DFT results

According to GW (G₀W₀@PBE), AlGaAs<sub>2</sub> (P3m1, trigonal) has a computed band-gap energy of 1.31 eV.
According to revTPSS, CdSnO2 (P4/mmm) (on the lattice of CdZnO2) has a computed band-gap energy of 0.00 eV.
According to HSE06@PBE, WMo3S8 (Pmm2) (+1% biaxial strain in the (010) plane) has a computed band-gap energy of 1.26 eV.
According to PBEsol, cubic cobalt(II,III) oxide (biaxially strained by +1.6% in the (111) plane) has a computed band-gap energy of 0.19 eV.
At the PBE level, alpha-lithium aluminate (R-3m, rhombohedral) (biaxially strained by +1% in the (0001) plane) shows a lattice parameter a of 2.853 Å, a c of 14.30 Å, a calculated density of 3.256 g/cm3, a mean nearest-neighbour distance of 1.989 Å, a shortest Al–neighbor distance in the first coordination shell of 1.939 Å and a d<sub>max</sub> from Al to its first coordination shell of 1.939 Å. Measurements on unstrained LiAlO2 (α, NaHF2 type, R-3m) find a = 2.801, c = 14.214 Å. Measurements on unstrained LiAlO2 (α, R-3m) find a density of 3.4 g/cm³ (theoretical density).
According to PBE, NiPd<sub>2</sub>IrGe<sub>2</sub> (P-4m2, tetragonal) (+1.2% uniaxial strain parallel to [100]) has a mean density of states in a window of roughly ±0.2 eV centred on E<sub>F</sub> of 0.419 states/eV per atom, a strain-induced change in total energy of 0.792 meV per atom and a uniaxial stress (tension positive) of 1.234 GPa.
At the SevenNet-l3i5 (machine-learned potential) level, MgPb4Se3Te2 (Cm) (+1.5% shear strain between [100] and [010]) shows a strain-induced change in total energy of 0.265 meV per atom and a shear component of the stress tensor of 0.183 GPa.
At the PBEsol level, SnTaBa<sub>2</sub>O<sub>6</sub> (P4/mmm, tetragonal) (remark: doubtful: the k-mesh, or the interpolation on it, may be too coarse) shows a shortest O–neighbor distance in the first coordination shell of 2.007 Å and a d<sub>max</sub> from O to its first coordination shell of 2.139 Å.
At the PBEsol level, gold shows a cell volume per atom of 17.3 Å3/atom. In experiments on Au (Fm-3m), the volume is 16.88 Å³/atom (293 K, diffraction).
At the PET-OMat-S (machine-learned potential) level, Cu<sub>3</sub>PS<sub>3</sub> (R3c, rhombohedral) shows a formation energy of -0.14 eV per atom.
At the PBE level, NiAl (R-3m) (started as CuPt type) shows a lattice parameter a of 2.731 Å, a c of 11.71 Å, a calculated density of 5.644 g/cm3, a mean nearest-neighbour distance of 2.509 Å and a closest interatomic contact involving nickel of 2.509 Å. When NiAl (B2, Pm-3m) is measured, the density is 5.9 g/cm³.
According to PBEsol, Zr<sub>2</sub>HfN<sub>3</sub> (P-3m1, trigonal) (-1.2% uniaxial strain parallel to [11-20]) has a cell volume per atom of 11.6 Å3/atom.
According to optB88-vdW, SrGa2 (P6/mmm) (-4.5% uniaxial strain along [1-100]) (remark: without LO-TO splitting) has a highest-frequency Γ mode without LO–TO splitting of 243 cm^-1.
At the PBEsol level, MnSe<sub>2</sub>O<sub>6</sub> (P2<sub>1</sub>/c, monoclinic) (+1.5% uniaxial strain parallel to [001]) shows a computed band-gap energy of 1.27 eV.
At the PBEsol level, sinoite (disilicon dinitride oxide) (+2.4% biaxial strain parallel to (001), zero out-of-plane strain) shows a computed E<sub>g</sub>^dir of 4.546 eV.
According to PBE, TiZr2O6 (Immm) (at 6 GPa) has a d<sub>max</sub> from Zr to its first coordination shell of 2.201 Å and a volume change of -2.379 %.